First-principles data

DFT-r2SCAN predicts that NiZnGe (F-43m) has a net spin moment of 0.0 μ_B/atom.
DFT-r2SCAN predicts that Rb2W4O13 (Pbcm) has a mass per unit volume of 6.70 g/cm³, a signed distance to the hull of all other phases (positive above) of -23 meV atom⁻¹ and a cohesive energy of 6.08 eV/atom.
a learned potential, on a structure that the potential relaxed and DFT didn't predicts that Li2Al3 (Fdd2) has a MLIP-relaxed volume (no DFT relaxation) of 16.34 Å^3/atom, a ΔE_f with both energy and relaxation from an ML potential instead of DFT of -0.034 eV/atom and a ML-potential decomposition energy (negative if stable, structure relaxed by the potential and not by DFT) of 130 meV atom⁻¹.
HSE06+D3 gives dithallium oxide (P-3m1) an average volume per atom of 22 Å^3/atom. In the lab, Tl2O (R-3m) shows a volume of 22.51 Å³/atom (diffraction).
DFT-r2SCAN gives BaCuBiAs (I4/mmm) a formation energy from the elements of -0.7 eV/atom.
DFT-r2SCAN predicts that Be2TiO4 (P21212) has an average volume per atom of 9 Å^3/atom.
r2SCAN+rVV10 predicts that ThRuBi (F-43m) has an average volume per atom of 26 Å^3/atom.
vdW-DF3-opt2 predicts that potassium hexafluoroiodate(V) (R-3m) has a net spin moment of 0.0 μ_B/atom.
DFT-r2SCAN gives LiCl (P63/mmc) a net spin moment of 0.0 μ_B/atom.
DFT-HSE06 gives KAcO2 (R-3m) a calculated direct band gap of 5.01 eV, a mass per unit volume of 6.14 g/cm³ and a signed distance to the hull of all other phases (positive above) of -95 meV atom⁻¹.
DFT-r2SCAN gives CeCoSi (P-62m) a net spin moment of 0.0 μ_B/atom.
a learned potential, harmonic, on a structure that the potential relaxed and DFT didn't predicts that LaNi4Sb4 (Cmcm) (element: La) has a lowest Γ-point optical phonon frequency from a machine-learned potential (negative if imaginary) of 25 1/cm, a highest Γ-point phonon frequency without LO-TO splitting (machine-learning potential) of 267 1/cm, a lowest cell-doubling zone-boundary phonon frequency (MLIP, imaginary modes shown as negative) of 22 1/cm, a wavenumber of the largest imaginary mode from a machine-learned force field (written as negative, 0 if absent) of 0 1/cm, a highest phonon frequency from a machine-learned interatomic potential of 267 1/cm and a mean phonon frequency ⟨ω⟩ (MLIP) of 137 1/cm.
DFT-r2SCAN gives LiHg3 (P63/mmc) an average volume per atom of 21 Å^3/atom.
DFT-HSE06 gives Ba2LaSbO6 (C2/m) a calculated bandgap energy of 5.8 eV.
DFT-r2SCAN predicts that Y3Ni2 (C2/m) has a mass per unit volume of 5.62 g/cm³, a signed distance to the hull of all other phases (positive above) of 5 meV atom⁻¹, a cohesive energy of 4.63 eV/atom and an electronic density of states at the Fermi level N(E_F) of 0.80 per eV per atom. When Y3Ni2 (P41212) is measured, the density is 5.52 g/cm³ (X-ray density, X-ray diffraction).
DFT-r2SCAN gives chalcopyrite copper aluminium disulphide (temperature: 300) a LTC in the direction of easiest heat flow at 300 K from the phonon Boltzmann equation at the r2SCAN level of 7.11 W m⁻¹ K⁻¹, an isotropic average of the lattice thermal conductivity tensor at 300 K without isotopic disorder (phonon Boltzmann equation, r2SCAN meta-GGA) of 7.06 W m⁻¹ K⁻¹, a proportion of heat-carrying phonon scattering due to four-phonon interactions in an r2SCAN BTE calculation at 300 K of 15 % and a phonon mean free path at which the normalized cumulative κ_L reaches 0.5 (BTE with r2SCAN, T = 300 K) of 316.4 nm.
DFT-r2SCAN gives NaOsO2Cl2 (Amm2) a formation energy from the elements of -1.3 eV/atom.
r2SCAN+D4 gives mercuric molybdate (I4_1/amd) an average volume per atom of 15 Å^3/atom. In the lab, HgMoO4 (C2/c) shows a volume of 13.58 Å³/atom (diffraction).
DFT-r2SCAN predicts that Ba2ThTeO6 (R-3) has a mass per unit volume of 7.07 g/cm³ and a cohesive energy of 5.65 eV/atom.
r2SCAN, from the elastic constants gives W2ReOs4BeB2 (P4/mbm) a compressional wave speed in the polycrystal of 5.70 km s⁻¹, a polycrystalline shear wave velocity v_s of 3.17 km s⁻¹ and a θ_D from the elastic constants C_ij of 457 K.
DFT-r2SCAN gives PtAlO2 (R-3m) a formation energy from the elements of -2.2 eV/atom.
a calculation of effective masses (r2SCAN on HSE06+D3's structure, without spin-orbit coupling) predicts that PtGeS3 (Pmma) has a smallest principal effective mass of holes of 0.33 m_e, a highest hole effective mass in any crystal direction of 1.31 m_e, an energy separation between the highest and second-highest valence bands at the VBM k-point of 0.74 eV, a smallest splitting between the lowest and next conduction bands near the conduction band minimum of 0.94 eV, a smallest energy separation to the next band among states near the valence band maximum of 0.61 eV and an energy separation between the CBM and the opposite-spin conduction band edge of 0.00 eV.
DFT-r2SCAN gives LiMg2Tl (Fm-3m) a r2SCAN electron-phonon resistivity at 300 K in the lowest-resistivity direction of 29.29 μΩ-cm, a r2SCAN electrical resistivity anisotropy ratio (max/min) of 1, a phonon-limited resistivity at 77 K from the Ziman formula (r2SCAN) of 5.84 μΩ-cm, a temperature coefficient of the phonon-limited resistivity at 300 K in r2SCAN of 0.35 % per K, a Drude mean free time of electrons at 300 K from the r2SCAN functional of 10.2 fs and a r2SCAN plasma frequency of 4.05 eV.
DFT-r2SCAN gives AuIn (P63/mmc) a net spin moment of 0.0 μ_B/atom.